Benchmark for Cs2MoC2O4S5 (Pna21)

### Volume
| source | value | notes |
|---|---|---|
| measured | 22.09 Å³/atom | diffraction |
| r2SCAN meta-GGA | 22.95 Å³/atom | calculated |